Calculated properties

SevenNet-l3i5 (machine-learned potential) gives As₄Fe [C2/m] (remark: without LO-TO splitting) a highest zone-center phonon frequency of 308 cm-1.

r2SCAN meta-GGA gives CdK₂S₄Sn(001) [I-42m] (10.1 Å film) a surface energy of 0.9 J/m2.

Measurements on Au2Y (I4/mmm) find a formation enthalpy of -253.8 kJ/mol, or -0.8768 eV/atom (high-temperature direct synthesis calorimetry). vdW-DF3-opt2 gives Au₂Y [I4/mmm] a formation energy of -0.9 eV/atom.

r2SCAN meta-GGA predicts that the (100) surface of BaAg2SiSe2Te2 [C2] (11.0 Å film) (remark: doubtful: the cells may differ in a second way, such as a distortion that only some of them made, so their differences needn't come from the stated change) has an electron affinity of 3.7 eV.

GGA-PBEsol predicts that B2 AlPt (remark: doubtful) has a reflectance at 589 nm of 47.85 %, a refractive index at 589 nm of 2.186, an extinction coefficient at 589 nm of 2.572 and a refractive index at 193 nm of 2.206.

GGA-PBEsol gives BaSrTe₂(110) [P4/mmm] (17.0 Å film) a surface energy of 0.3 J/m2.

r2SCAN meta-GGA predicts that substitutional bromine on the selenium site in rock-salt SeSn (1 in 16) (remark: doubtful: the cells may differ in a second way, such as a distortion that only some of them made, so their differences needn't come from the stated change) has a lattice constant a of 6.125 Å, a mean distance from the doped site to its 6 nearest neighbours of 3.216 Å and a change in volume per atom of 5.111 %.

EV93 predicts that a neutral Co-on-Ni antisite (next to 9 Co and 3 Ni) in Co13Ni3 [Amm2] (32-atom cell) has a density of states within about 0.4 eV of the Fermi level of 0.900 states/eV per atom, a spin polarisation near the Fermi level of -68.21 %, a net spin moment of the cell of 47.84 μB and a largest spin moment on one atom of 1.701 μB.